- Ba4N2IBr (R-3m): r2SCAN+rVV10 formation enthalpy -1.4 eV/atom
- BeGeNb (#194): r²SCAN formation enthalpy -0.3 eV/atom
- ordered W$_{0.5}$Mo$_{0.5}$Se$_{2}$ (#187): r²SCAN formation enthalpy -0.7 eV/atom
- WO3 (R3): r²SCAN volume per atom 17 Å³/atom; vs experiment: WO3 (P21/c): volume 13.22 Å³/atom (diffraction)
- Ba2Pd4Sb2Te (P-3m1): r²SCAN volume per atom 26 Å³/atom
- LuAl (Pbcm): r2SCAN+rVV10 net spin moment 0.0 μ_B/atom
- CaLi$_{2}$Tl (#225): r²SCAN formation enthalpy -0.3 eV/atom
- Cr$_{2}$NiS$_{4}$ (#12): HSE06 calculated energy gap 1.1 eV
- CsF$_{4}$I$_{2}$Tl (#166): HSE06 calculated energy gap 3.5 eV
- O$_{6}$Sr$_{2}$TeZn (#12): r²SCAN calculated density 6.13 g/cm³, E$_{hull}$ (compound itself excluded from the hull) 6 meV per atom, cohesive energy of the solid 4.67 eV/atom
- PdSn$_{2}$Yb (#63): r²SCAN ρ(300 K) 22 uOhm cm
- Sb$_{2}$O$_{3}$ (diantimony trioxide) (#62): HSE06+D3 volume per atom 17 Å³/atom; vs experiment: Sb2O3 (Fd-3m): volume 17.34 Å³/atom (diffraction)